Computed values

Formula	Space group	Functional	Volume per atom [A^3/atom]	experimental value
Rb2ZrSe3	Cmcm	PBE	35.9	-
Rb2CdO2	Pbcn	HSE06	21.4	-
vacancy-ordered double perovskite rubidium hexachloropalladate(IV)	Fm-3m	HSEsol	26.8	volume = 27.69 Å³/atom (diffraction)
Ni5Ga3Sn2	Cmcm	r2SCAN	14.1	-
NaBiSe2	R-3m	PBE	27.6	-
aluminum orthoarsenate	F-43m	PBE	20.4	AlAsO4 (P3121): volume = 13.68 Å³/atom (diffraction)
Rb2Pt4AgTl3	P-4m2	r2SCAN	25.1	-
Li4WO5	I4/m	r2SCAN	8.7	-